Computed values

DFT (PBEsol) predicts that Al₇P₂As₂Sb₃ (space group R3m) (remark: without LO-TO splitting) has an ω_max(Γ) of 433 cm-1.

AM05 predicts that CsRbK₄Te₂H₂ (space group I4/mmm) (-4.5% axial strain along [110] at fixed cross-section) has a computed band gap of 2.27 eV.

HSE06 hybrid DFT predicts that Na₂CuAs (space group Cmcm) has a lattice parameter a of 8.835 Å, a lattice parameter b of 7.188 Å, a c of 5.339 Å, a density of 3.614 g/cm^3, a mean NN distance of 2.676 Å and a shortest As–neighbor distance in the first coordination shell of 2.339 Å.

HSE06 hybrid DFT predicts that Ba₂Ni₃Ga (space group Pmm2) (remark: without LO-TO splitting) has an ω_max(Γ) of 227 cm-1.

r2SCAN meta-GGA predicts that Hg4Se3S (space group Amm2) (at 1 GPa) has a first-shell S bond distance (max.) of 2.629 Å and a volume change of -2.071 %.

r2SCAN meta-GGA predicts that TiSi₃O₈ (space group Cmmm) has a computed band gap of 2.23 eV.

HSE06 hybrid DFT predicts that In4S2Te3Se (space group P1) (-2% biaxial strain in the (010) plane) has a lattice parameter a of 7.117 Å, a lattice parameter b of 7.469 Å, a c of 7.321 Å, a density of 5.049 g/cm^3, a mean NN distance of 2.549 Å and a shortest Te–neighbor distance in the first coordination shell of 2.791 Å.

As measured, BaZrO3 (Pm-3m) has a static permittivity of 43 (cubic perovskite). r2SCAN meta-GGA predicts that cubic barium zirconate has a total (electronic + ionic) dielectric constant of 54.1.

WC gives YTiPt (space group P4/nmm) a computed band gap of 0.00 eV.

As measured, Na2TiF6 (P321) has a refractive index of 1.419 (at 589 nm, middle principal value). r2SCAN meta-GGA gives sodium hexafluorotitanate (space group P6̄2m) a lowest zone-centre optic mode frequency (negative when imaginary) of 79.16 cm-1, a mean high-frequency relative permittivity of 2.661, a long-wavelength index of refraction (isotropic average) of 1.631 and a linear birefringence (e-ray index minus o-ray index) of 0.130.

Experiment gives HgSe (F-43m) a volume of 28.15 Å³/atom (diffraction). PET-OMat-S (machine-learned potential) gives zinc-blende HgSe (space group F-43m) a mean atomic volume of 30.8 Å3/atom.

r2SCAN+rVV10 predicts that YBi3O4Se2 (space group Amm2) (-1% biaxial strain in the (001) plane) has a mean atomic volume of 17.8 Å3/atom.